As1 O4 Zr1 [Cm] by r2SCAN => computed E<sub>gap</sub> 4.39 eV
CsTiBr3 [C2/m] by r2SCAN+U+rVV10 => computed E<sub>gap</sub> 1.90 eV
Nb5 Se4 [I4/m] by r2SCAN => computed E<sub>gap</sub> 0.00 eV [lab value: band gap = 0 eV (a metal, no gap)]
O9 Sr3 Ta2 V1 [P-3m1] by r2SCAN+U => computed E<sub>gap</sub> 0.93 eV
Cl1 H2 O2 Tm1 [P2<sub>1</sub>/m] by r2SCAN+rVV10 (remark: 4f levels left out) => computed E<sub>gap</sub> 5.27 eV
O7 Sm2 Ti2 [Fd-3m] by r2SCAN (remark: 4f levels left out) => computed E<sub>gap</sub> 3.29 eV [lab value: band gap = 3.5 eV]
Bi1 Se3 Te1 [P2<sub>1</sub>/m] by r2SCAN+rVV10 => computed E<sub>gap</sub> 0.00 eV
Zn3CoAl8O16 [P-4m2] by r2SCAN+U => computed E<sub>gap</sub> 4.20 eV